First-principles data

Mg2ZnO3 (space group P-3m1) was studied in revPBE+U+D4, where its V/N equals 11.3 Å^3/atom.
Within MACE-MPA-0 (machine-learned potential), tetragonal RuCoSi₂ (space group P4/mmm) (remark: without LO-TO splitting) is found to have a highest-frequency Γ mode without LO–TO splitting of 391 1/cm.
Within PBE, rock-salt hafnium monoboride is found to have an electronic density of states near the Fermi level (within about 0.2 eV) of 0.557 states/eV per atom and a ⟨v_F⟩ of 6.739 10⁵ m/s.
tetragonal NaCu₄S₃ (space group P4/mmm) was studied in r2SCAN, where its density equals 4.780 g cm⁻³, its average nearest-neighbor distance equals 2.422 Å, its a-axis lattice constant equals 3.778 Å, its lattice parameter c equals 9.086 Å and its average nearest-neighbor distance at the 20-coordinate Na site equals 3.448 Å.
orthorhombic Sc₂GaN₃ (space group Immm) (+3.6% strain applied along the [100] axis) was studied in PBE, where its calculated smallest direct gap equals 1.657 eV.
tetragonal Sr₂AgO₄ (space group I4/mmm) was studied in PBE, where its a-axis lattice constant equals 4.097 Å, its lattice parameter c equals 12.47 Å, its density equals 5.508 g cm⁻³, its average nearest-neighbor distance equals 2.157 Å, its minimum first-shell coordination distance d_min of Sr equals 2.424 Å and its longest Sr–X distance (X = first-shell neighbor) equals 2.912 Å.
Within vdW-DF-C09, orthorhombic AgCu₂Al₃ (space group Fmm2) is found to have an electronic density of states near the Fermi level (within about 0.2 eV) of 0.298 states/eV per atom.
monoclinic TlFeF₄ (space group C2/c) was studied in PBE+U, where its magnetic moment per atom equals 0.00 μ_B/atom.
cubic lanthanum hexaboride (space group Pm3̄m) was studied in SCAN, where its electronic density of states near the Fermi level (within about 0.2 eV) equals 0.124 states/eV per atom.
Within PBE, cubic TiPtAl₂ (space group Fm3̄m) (-1% strain applied along the [110] axis) is found to have an electronic density of states near the Fermi level (within about 0.2 eV) of 0.672 states/eV per atom, a ⟨v_F⟩ of 2.887 10⁵ m/s, a spin polarization near E_F of 64.60 %, a maximum local spin moment of 1.322 μB, an E_strain of 0.674 meV per atom and a uniaxial tensile stress (negative in compression) of -1.443 GPa.
orthorhombic Cr₂OTeI₂ (space group Pmm2) was studied in HSE06, where its maximum local spin moment equals 3.500 μB.
Within PET-OMat-S (machine-learned potential), Ga2SbB3N6 (space group P3m1) is found to have a ΔH_f of -0.17 eV atom⁻¹.
Within r2SCAN, orthorhombic Nb₃TiO₈ (space group Cmmm) is found to have an electronic density of states near the Fermi level (within about 0.4 eV) of 0.373 states/eV per atom, an isotropic shear modulus μ (Hill approximation) of 106.9 GPa and a Young's modulus (Voigt–Reuss–Hill average) of 281.4 GPa.
Within PBEsol, trigonal CsRbZrF₆ (space group P3m1) is found to have a calculated bandgap energy of 7.08 eV.
monoclinic PtCo₃V₂Si₂ (space group Pm) was studied in LDA, where its calculated bandgap energy equals 0.00 eV.
Within PBE, orthorhombic SnGeO₄ (space group Pnc2) (remark: doubtful) is found to have an average electronic part of the relative permittivity of 5.075 and a n_∞ (orientational average) of 2.253.
Within rVV10, trigonal ScGe₂SbS₅ (space group P3m1) (remark: doubtful) is found to have an average electron effective mass of 0.74 m0.
orthorhombic WMo₃S₈ (space group Imm2) (applied [100]–[001] shear of +3.6%) was studied in GFN1-xTB (tight binding) (remark: doubtful: it relaxed to a cell whose proportions differ from the given one's by over 8%), where its calculated bandgap energy equals 1.03 eV.
Within LDA, trigonal NbMoSe₂S₂ (space group P3m1) (P3m1 ordering, 20% unlike pairs) is found to have a V/N of 18.7 Å^3/atom.
Within GW (G0W0 from PBE), antifluorite Li2S (space group Fm-3m) (-1% biaxial strain in the (001) plane) is found to have a calculated bandgap energy of 4.95 eV.
Within B3LYP, trigonal SnTiS₂Se₂ (space group P3m1) (+0.5% (0001) biaxial strain) (remark: doubtful: the step to a band edge, which was taken from another method's bands, may not hold here) is found to have a calculated bandgap energy of 1.33 eV.
triclinic GeSiN₂O (space group P1) (P1 ordering, 64% unlike pairs) was studied in PBEsol, where its ΔH_f equals -1.20 eV atom⁻¹.
MnFePt6 (space group P4/mmm) was studied in LAK, where its magnetic moment per atom equals 1.26 μ_B/atom.
trigonal Cd₂SSe (space group P3m1) was studied in r2SCAN (remark: without LO-TO splitting), where its highest-frequency Γ mode without LO–TO splitting equals 291 1/cm.
Within PET-MAD-S 1.6+D3(BJ) (machine-learned potential), rhombohedral InGaO₃ (space group R3c) (+3% (112̄0) biaxial strain) is found to have an E_strain of 17.45 meV per atom and an average in-plane stress (tensile positive) of 7.980 GPa.
Within PBE+U, CsNiFeF6 (space group Imma) is found to have a ΔH_f of -2.71 eV atom⁻¹.
Within LDA (VWN), tetragonal Sc₂Ag₂Sn (space group P4/mbm) is found to have an electronic density of states near the Fermi level (within about 0.2 eV) of 0.535 states/eV per atom.
Within PBEsol, tetragonal InGa₂PBi₂ (space group I4̄m2) (-3% (001) biaxial strain) is found to have an E_strain of 11.52 meV per atom and an average in-plane stress (tensile positive) of -1.978 GPa.
tellurium-I was studied in PET-OMAD-S (machine-learned potential), where its lowest zone-center optical phonon frequency (negative if imaginary) equals 77.76 1/cm.
Within PET-OMat-S+D3(BJ) (machine-learned potential), InTe (space group P-6m2) (+1.5% biaxial strain in the (0001) plane) (remark: without LO-TO splitting) is found to have a highest-frequency Γ mode without LO–TO splitting of 197 1/cm.
trigonal Sn₂CGe (space group P3m1) (-1% strain applied along the [0001] axis) was studied in PBE, where its mean ε_trans equals 0.232 %.
hexagonal manganese bismuthide (space group P6₃/mmc) (-2.25% biaxial strain in (112̄0), no Poisson relaxation) was studied in LDA, where its electronic density of states near the Fermi level (within about 0.2 eV) equals 1.020 states/eV per atom, its ⟨v_F⟩ equals 2.696 10⁵ m/s, its spin polarization near E_F equals -41.72 %, its maximum local spin moment equals 2.717 μB, its E_strain equals 9.946 meV per atom and its average in-plane stress (tensile positive) equals -3.193 GPa. Measurements on MnBi (P63/mmc) find an ordered moment of 3.9 μB (for Mn, at 5 K, by neutron diffraction, on a single crystal).